Within r2SCAN meta-GGA, RbTlWO4 (C2) is found to have a volume of 21 Å³/atom.

Within DFT (PBEsol), BaGaAl3 (I4mm) is found to have a magnetic moment of 0.0 μB/atom.

BS (No. 84) was studied in r2SCAN+rVV10, where its hole mass in the heaviest direction equals 0.93 mₑ, its holes' distance to the next band at their edge equals 1.60 eV, its electrons' least distance to the next band, among the states near their edge equals 0.25 eV and its holes' least distance to the next band, among the states near their edge equals 1.32 eV. As measured, BS (R-3m) has a hole mass of 0.93 m_e (in the basal plane, 295 K, micro-ARPES).

PdTl$_{2}$I$_{4}$ (No. 123) was studied in r2SCAN+rVV10, where its magnetic moment equals 0.0 μB/atom.

Within r2SCAN+rVV10 with independent particles and HSE06's gap, where absorption reaches 1 per μm, B$_{2}$S$_{3}$ (No. 176) (remark: by direct transitions alone, 0.14 eV above the indirect gap) is found to have a photon energy at which absorption reaches 1 per μm of 3.02 eV.

AlY$_{2}$ (No. 62) was studied in r2SCAN meta-GGA, where its share of sunlight that a flat surface absorbs equals 45 %, its plasmonic quality −ε1/ε2 at 300 nm equals 0.39, its reflectance at 300 nm equals 49 % and its transmittance of daylight through a film 10 nm thick equals 27 %.

Within r2SCAN, from the Fermi surface, Al$_{2}$IrRh (No. 123) is found to have a mean plasma frequency of 4.54 eV.

Within r2SCAN, harmonic, IrNaP$_{2}$O$_{7}$ (No. 163) (at: M) is found to have a lowest optical phonon at Γ (negative if imaginary) by r2SCAN of -62 cm⁻¹, a highest phonon at Γ without the LO shift by r2SCAN of 1167 cm⁻¹, a lowest phonon among the waves that double the cell (negative if imaginary) by r2SCAN of -69 cm⁻¹, a most imaginary phonon (negative, or 0 if there is none) by r2SCAN of -69 cm⁻¹, a top of the phonon spectrum by r2SCAN of 1216 cm⁻¹ and a lowest phonon at M (negative if imaginary) by r2SCAN of -69 cm⁻¹.

Within r2SCAN meta-GGA, CuMgCl3 (R-3c) is found to have a density of 3.18 g/cm³, an energy above competing phases of 57 meV/atom and a cohesive energy of 3.38 eV/atom.

Au$_{3}$K$_{3}$P$_{2}$ (No. 166) was studied in r2SCAN meta-GGA, where its electron mass in the lightest direction equals 0.30 mₑ, its electron mass in the heaviest direction equals 0.70 mₑ, its density-of-states mass of the electrons equals 1.30 mₑ, its electrons' distance to the next band at their edge equals 1.29 eV, its electrons' least distance to the next band, among the states near their edge equals 0.54 eV and its hole mass in the lightest direction equals 0.55 mₑ.

K6PdTe2 (P-62m) was studied in r2SCAN+rVV10, where its density equals 2.92 g/cm³, its energy above competing phases equals 56 meV/atom and its cohesive energy equals 2.42 eV/atom.

Within r2SCAN+rVV10, TlAgCdSe2 (P3m1) (remark: without LO-TO splitting) is found to have a highest zone-center phonon of 156 cm-1.